DFT results

| formula | space group | system | theory | remark | result | experiment |
|---|---|---|---|---|---|---|
| ordered Hf0.5Ti0.5Se2 | P-4m2 | at 2 gigapascals | PBEsol | doubtful | electronic density of states near the Fermi level (within about 0.2 eV) 0.118 states/eV per atom | - |
| TiMo2ReS8 | Pmm2 | (010) biaxial strain, ε = -1% | PBE+D3(BJ) | - | longest Re–X distance (X = first-shell neighbor) 2.391 Å; (010) out-of-plane strain 0.142 % | - |
| Ta2O5 (tantalum(V) oxide) | Cmmm | ε_[100] = +3%, uniaxial | HSE06@PBE | - | calculated energy gap 3.82 eV | unstrained Ta2O5 (phase not stated): band gap = 4.0 eV |
| ordered Mg0.25Cd0.5Zn0.25O | Pm | (100) biaxial strain, ε = -1.6% | HSE06@PBE | - | calculated minimum direct energy gap 1.964 eV | - |
| ordered Ga0.5Al0.5Se0.5S0.5 | P3m1 | - | MACE-MPA-0+D3(BJ) (machine-learned potential) | - | elastic tensor component C44 14.27 GPa; ν (Hill average) 0.228 | - |
| LaMn2Li3 | P6/mmm | +2.4% uniaxial strain along [1-100], other dimensions held | PW91 | - | electronic density of states near the Fermi level (within about 0.4 eV) 0.780 states/eV per atom; largest local magnetic moment (spin contribution) 3.578 Bohr magnetons | - |
| RuCuNb2 | P4/mmm | - | TPSS | - | electronic density of states near the Fermi level (within about 0.2 eV) 0.770 states/eV per atom; avg. Fermi velocity vF 3.341 10⁵ m/s | - |
| ordered Rb0.4K0.6Cl | C2/m | (010) biaxial strain, ε = -1.2% | PBEsol | doubtful | reciprocal of the direction-averaged inverse hole effective mass 1.290 m_e | - |
| Cu2ScGaO4 | P-3m1 | - | r2SCAN | without LO-TO splitting | highest optical phonon frequency at Γ 756 cm⁻¹ | - |
| HfSnO4 | P-4m2 | - | LDA | - | volume per atom 10.9 Å³ per atom | - |
| ordered ReS0.75Te1.25 | P3m1 | - | rVV10 | - | volume per atom 22.6 Å³ per atom | - |
| BaCd2P2 | P-3m1 | (11-20) biaxial strain, ε = +1% | PBEsol | - | calculated energy gap 0.51 eV | unstrained BaCd2P2 (P-3m1): band gap = 1.51 eV (extrapolated with Varshni's formula, for 0 K, by photoluminescence) |
| L12 PtNi3 | Pm-3m | at the lattice parameters of MnNi3 | PBE | - | average nearest-neighbor distance 2.522 Å; Pt-site bond length averaged over the 12 nearest neighbours 2.522 Å | - |
| Co2Ni3Si10 | I4/mmm | - | MACE-MPA-0 (machine-learned potential) | without LO-TO splitting | highest optical phonon frequency at Γ 360 cm⁻¹ | - |
| PdIr3Ge2Si2 | Pm | - | PBE | - | calculated energy gap 0.00 eV | - |
| CdF2 (cadmium(II) fluoride) | - | ultrathin sheet, uniaxially strained by +0.8% along a shortest lattice vector | RPBE | - | calculated minimum direct energy gap 3.978 eV | - |
| LuPtBi | P-43m | - | r2SCAN | doubtful: it includes the strain energy of another functional's geometry | formation enthalpy -0.88 eV per atom | - |
| CsCl-type caesium auride | - | ε_[001] = -1.2%, uniaxial | r²SCAN+D3(BJ) | doubtful | effective mass of electrons 0.25 m_e | - |
| antifluorite dilithium telluride | - | - | PBEsol | - | density ρ 3.506 g/cm³; average nearest-neighbor distance 2.792 Å; lattice constant a 6.448 Å; Te-site bond length averaged over the 8 nearest neighbours 2.792 Å | density = 3.39 g/cm³ (fluorite, X-ray), a = 6.504 Å (antifluorite) |
| Ni3S4 (trinickel tetrasulfide) | Fd-3m | ε_[111] = +1.5%, uniaxial | optB88-vdW | - | electronic density of states near the Fermi level (within about 0.4 eV) 0.619 states/eV per atom | - |
| Hf2TiSe6 | - | ultrathin sheet, uniaxially strained by +1% along a shortest lattice vector | PBEsol | doubtful: the gap is so narrow that the bands may be crossed or inverted | calculated minimum direct energy gap 0.046 eV | - |
| SnGe2C3 | Cc | Cc order | LDA | doubtful: it includes the strain energy of another functional's geometry | total-energy difference E − E(ordered Imm2) -2.274 meV/atom | - |
| orthorhombic zinc monoantimonide | - | ε_[100] = +1%, uniaxial | r2SCAN | - | longest Zn–X distance (X = first-shell neighbor) 2.883 Å; avg. transverse strain εT -0.249 % | - |
| Zn3MoN4 | Pm | - | WC | - | volume per atom 12.4 Å³ per atom | Zn3MoN4 (Pmn21): volume = 12.33 Å³/atom (295 K, diffraction) |
| TaZrN | P4/nmm | at the lattice parameters of TaMoN | PBEsol | - | average nearest-neighbor distance 2.101 Å; first-shell ⟨d⟩ at the Zr site 2.151 Å | - |
| GeBiSbTe4 | R3m | -1% biaxial strain in the (0001) plane | LDA | - | volume per atom 30.1 Å³ per atom | - |
| CsCl-type rubidium chloride | - | (110) biaxial strain, ε = +0.5% | PBE | doubtful | reciprocal of the direction-averaged inverse hole effective mass 1.457 m_e | - |
| SrFe2HfO6 | Imm2 | - | PBEsol | not the ground state | density ρ 7.352 g/cm³; average nearest-neighbor distance 1.977 Å; lattice constant a 5.438 Å; cell length b 7.467 Å; cell length c 5.270 Å; Fe-site bond length averaged over the 6 nearest neighbours 1.960 Å | - |
| Si2GeO6 | C222 | (100) biaxial strain, ε = -2% | PBEsol | doubtful | reciprocal of the direction-averaged inverse hole effective mass 2.735 m_e | - |
| InGa3Al2N6 | P3m1 | - | HSE06+D3(BJ) | - | calculated minimum direct energy gap 2.017 eV | - |
| Cs2CuSbF6 | P4/mmm | at 5 gigapascals | AM05 | - | volume per atom 17.0 Å³ per atom | - |
| TaZrN2 | P3m1 | at 1.5 gigapascals | PBE | - | volume per atom 14.1 Å³ per atom | - |